First-principles data

Formula; Symmetry; Case; Theory; Volume [Å³ per atom]; experiment
MgAl2CGe; P3m1, #156; -2.4% [0001] uniaxial strain; GGA-PBE; 15; -
ordered PbS0.75Te0.25; R-3m, #166; -; PET-OMAD-S (machine-learned potential); 28; -
1T-tantalum diselenide; -; +1% equibiaxial strain in (0001); rev-vdW-DF2; 22; unstrained TaSe2 (P63/mmc): volume 21.67 Å³/atom (diffraction)
hexagonal gallium phosphide; -; -; PET-MAD-S 1.6+D3(BJ) (machine-learned potential); 20; GaP (F-43m): volume 20.24 Å³/atom (diffraction)